Simulation summary

crystal	method	volume [A^3/atom]	measured
zinc-blende mercuric telluride	r²SCAN	35.5	volume = 33.50 Å³/atom (diffraction)